DFT results

We ran r2SCAN on Co3C (tricobalt carbide) (No. 62) and found that its mass density is 8.678 g/cm^3, its mean nearest-neighbor separation is 1.945 Å, its unit cell dimension a is 4.908 Å, its b is 6.639 Å, its lattice parameter c is 4.435 Å and its Co-site bond length averaged over the 2 nearest neighbours is 1.959 Å. When it is measured, the density is 8.07 g/cm³ (X-ray density) and a = 4.993, b = 6.707, c = 4.444 Å (diffraction reference data, on the paper's own axes).
When ordered In0.75Ga0.25Se (No. 121) is calculated with LDA, the mass density is 6.181 g/cm^3, the mean nearest-neighbor separation is 2.644 Å, the unit cell dimension a is 7.803 Å, the lattice parameter c is 6.442 Å and the Se-site bond length averaged over the 2 nearest neighbours is 2.507 Å.
When Ta3Sn (Pm-3n) (-1.2% biaxial strain in the (001) plane) is calculated with PBEsol, the mass density is 15.27 g/cm^3, the mean nearest-neighbor separation is 2.677 Å, the shortest bond length from Ta to its first coordination sphere is 2.568 Å, the distance from tantalum to the furthest atom in its first coordination sphere is 3.247 Å and the out-of-plane strain ε⊥ for the (001) orientation is 1.083 %.
When YTe (yttrium monotelluride) (No. 216) is calculated with PBE, the mass density is 4.445 g/cm^3, the mean nearest-neighbor separation is 2.973 Å, the unit cell dimension a is 6.865 Å and the shortest Y–X distance (X any atom) is 2.973 Å.
We ran PBE on W (tungsten) (No. 139) and found that its mass density is 18.52 g/cm^3, its mean nearest-neighbor separation is 2.689 Å, its unit cell dimension a is 2.689 Å, its lattice parameter c is 4.560 Å and its W-site bond length averaged over the 12 nearest neighbours is 2.876 Å. Experiment gives W (cubic, Im-3m) a density of 19.3 g/cm³.
We ran PBEsol on ZnSiP2 (zinc silicon phosphide) (No. 123) and found that its mass density is 4.440 g/cm^3, its mean nearest-neighbor separation is 2.618 Å, its unit cell dimension a is 3.108 Å, its lattice parameter c is 6.016 Å and its P-site bond length averaged over the 14 nearest neighbours is 2.842 Å. When ZnSiP2 (I-42d) is measured, the density is 3.39 g/cm³ (X-ray).
We ran PBEsol on Ag2PbGeS4 (Aem2) and found that its mass density is 5.454 g/cm^3, its mean nearest-neighbor separation is 2.359 Å, its unit cell dimension a is 7.141 Å, its b is 7.573 Å and its lattice parameter c is 14.05 Å.
We ran PBE on Pd3Cu (No. 47) and found that its mass density is 10.89 g/cm^3, its mean nearest-neighbor separation is 2.697 Å, its unit cell dimension a is 2.762 Å, its b is 3.855 Å, its lattice parameter c is 5.481 Å and its Pd-site bond length averaged over the 12 nearest neighbours is 2.747 Å.
When Ga2Al3As4Bi (No. 160) is calculated with PBE, the mass density is 4.770 g/cm^3, the mean nearest-neighbor separation is 2.511 Å, the unit cell dimension a is 4.149 Å, the lattice parameter c is 51.08 Å and the Bi-site bond length averaged over the 4 nearest neighbours is 2.690 Å.
We ran PBE+D3(BJ) on Rb5PCl2 (P4/mmm) and found that its mass density is 2.416 g/cm^3, its mean nearest-neighbor separation is 3.228 Å, its unit cell dimension a is 5.935 Å, its lattice parameter c is 10.33 Å and its Cl-site bond length averaged over the 5 nearest neighbours is 3.166 Å.
We ran PBE on tetragonal SrSnO3 (I4/mcm) and found that its mass density is 6.163 g/cm^3, its mean nearest-neighbor separation is 2.186 Å, its unit cell dimension a is 5.734 Å, its lattice parameter c is 8.336 Å and its Sn-site bond length averaged over the 6 nearest neighbours is 2.081 Å. In the lab, SrSnO3 (orthorhombic, Pnma) shows a density of 6.56 g/cm³ (powder, X-ray density).
We ran LDA on AlYO3 (No. 156) and found that its mass density is 4.773 g/cm^3, its mean nearest-neighbor separation is 1.959 Å, its unit cell dimension a is 3.300 Å, its lattice parameter c is 6.044 Å and its Al-site bond length averaged over the 7 nearest neighbours is 2.267 Å. Measurements on AlYO3 (perovskite, Pnma) find a density of 5.35 g/cm³ (from unit-cell volume).
When Ti2CrB2 (No. 127) is calculated with PBE, the mass density is 5.254 g/cm^3, the mean nearest-neighbor separation is 2.124 Å, the unit cell dimension a is 5.840 Å, the lattice parameter c is 3.139 Å and the Ti-site bond length averaged over the 6 nearest neighbours is 2.347 Å.
We ran PBE on PbAl2TiO6 (No. 155) and found that its mass density is 6.317 g/cm^3, its mean nearest-neighbor separation is 1.926 Å, its unit cell dimension a is 5.276 Å, its lattice parameter c is 13.25 Å and its Pb-site bond length averaged over the 3 nearest neighbours is 2.373 Å.
When SbNbAs2Cl2 (P-6m2) is calculated with PBE+D3(BJ), the mass density is 5.793 g/cm^3.
When SiC (silicon carbide) (No. 51) is calculated with PBE, the mass density is 3.102 g/cm^3, the mean nearest-neighbor separation is 1.765 Å, the unit cell dimension a is 2.624 Å, the b is 3.419 Å, the lattice parameter c is 4.785 Å and the C-site bond length averaged over the 4 nearest neighbours is 1.765 Å. Experiment gives SiC (phase not stated) a density of 3.2 g/cm³ (fibre).
When ZrWGe2 (Pmmn) is calculated with PBEsol, the mass density is 10.48 g/cm^3, the mean nearest-neighbor separation is 2.640 Å, the unit cell dimension a is 4.587 Å, the b is 5.901 Å, the lattice parameter c is 4.919 Å and the W-site bond length averaged over the 10 nearest neighbours is 2.838 Å.
When zincblende indium bismuthide (biaxially strained by +3% in the (110) plane) is calculated with PBEsol, the mass density is 6.912 g/cm^3, the mean nearest-neighbor separation is 2.924 Å, the shortest bond length from Bi to its first coordination sphere is 2.924 Å, the distance from bismuth to the furthest atom in its first coordination sphere is 2.950 Å and the out-of-plane strain ε⊥ for the (110) orientation is -2.571 %.
We ran PBEsol on 2H-silver and found that its mass density is 10.76 g/cm^3, its mean nearest-neighbor separation is 2.848 Å, its unit cell dimension a is 2.848 Å, its lattice parameter c is 4.737 Å and its shortest Ag–X distance (X any atom) is 2.848 Å. When it is measured, a = 2.93, c = 4.79 Å (diffraction). When Ag (phase not stated) is measured, the density is 10.5 g/cm³ (293 K, cubic).
When GaAlO3 (No. 221) is calculated with PBEsol, the mass density is 5.006 g/cm^3, the mean nearest-neighbor separation is 1.968 Å, the unit cell dimension a is 3.634 Å and the Ga-site bond length averaged over the 12 nearest neighbours is 2.570 Å.
We ran LDA on CoAl2 (No. 164) (AFM, alternating (0001) planes) and found that its mass density is 4.807 g/cm^3 and its mean nearest-neighbor separation is 2.400 Å.
When Fe3SSe2 (No. 164) is calculated with PBE, the mass density is 6.619 g/cm^3, the mean nearest-neighbor separation is 2.419 Å, the unit cell dimension a is 3.601 Å and the lattice parameter c is 15.97 Å.
We ran PBEsol on CdZnSi2O6 (C2/c) and found that its mass density is 4.839 g/cm^3, its mean nearest-neighbor separation is 1.730 Å, its unit cell dimension a is 9.913 Å, its b is 9.033 Å, its lattice parameter c is 5.349 Å and its β (conventional cell) is 109.0 °.
We ran LDA on ordered Ga0.5Al0.5As (No. 26) and found that its mass density is 4.604 g/cm^3, its mean nearest-neighbor separation is 2.430 Å, its unit cell dimension a is 3.968 Å, its b is 6.863 Å, its lattice parameter c is 6.531 Å and its As-site bond length averaged over the 4 nearest neighbours is 2.435 Å.
We ran PBEsol on La (I4/mmm) and found that its mass density is 6.824 g/cm^3, its mean nearest-neighbor separation is 3.553 Å, its unit cell dimension a is 4.331 Å, its lattice parameter c is 3.604 Å and its La-site bond length averaged over the 10 nearest neighbours is 3.563 Å. In experiments on La (hexagonal, P63/mmc), the density is 6.15 g/cm³.
We ran PBE+D3(BJ) on AlAsSe2Te2 (P-6m2) and found that its mass density is 6.083 g/cm^3, its mean nearest-neighbor separation is 2.733 Å, its unit cell dimension a is 3.644 Å, its lattice parameter c is 12.23 Å and its Al-site bond length averaged over the 6 nearest neighbours is 2.592 Å.
We ran r2SCAN on Te (tellurium) (No. 51) and found that its mass density is 6.467 g/cm^3, its mean nearest-neighbor separation is 3.071 Å, its unit cell dimension a is 9.110 Å, its b is 3.175 Å, its lattice parameter c is 4.531 Å and its shortest Te–X distance (X any atom) is 3.071 Å. In the lab, Te (hexagonal-rhombohedral, metallic, P3121) shows a density of 6.24 g/cm³.
When Sr3Hf2SnO9 (No. 123) is calculated with PBE, the mass density is 6.936 g/cm^3, the mean nearest-neighbor separation is 2.229 Å, the unit cell dimension a is 4.137 Å, the lattice parameter c is 12.35 Å and the Sn-site bond length averaged over the 6 nearest neighbours is 2.061 Å.
We ran PBEsol on ordered Ba0.5Sr0.5HfO3 (No. 225) and found that its mass density is 8.038 g/cm^3, its mean nearest-neighbor separation is 2.232 Å, its unit cell dimension a is 8.244 Å and its Hf-site bond length averaged over the 6 nearest neighbours is 2.061 Å.
We ran PBEsol on BNO4 (No. 82) and found that its mass density is 3.050 g/cm^3, its mean nearest-neighbor separation is 1.396 Å, its unit cell dimension a is 4.013 Å, its lattice parameter c is 6.004 Å and its N-site bond length averaged over the 4 nearest neighbours is 1.380 Å.
When Ag2Ga2Se3Te (P3m1) is calculated with PBE+D3(BJ), the mass density is 5.477 g/cm^3, the mean nearest-neighbor separation is 2.503 Å, the unit cell dimension a is 4.302 Å, the lattice parameter c is 13.62 Å and the Ag-site bond length averaged over the 4 nearest neighbours is 2.593 Å.
We ran PBEsol on PbRuO3 (Imma) and found that its mass density is 9.801 g/cm^3, its mean nearest-neighbor separation is 2.090 Å, its unit cell dimension a is 5.543 Å, its b is 7.726 Å, its lattice parameter c is 5.638 Å and its Pb-site bond length averaged over the 5 nearest neighbours is 2.496 Å. Measurements on it find a = 5.57, b = 7.745, c = 5.662 Å (25 K, synchrotron X-ray and neutron powder diffraction, on the paper's own axes).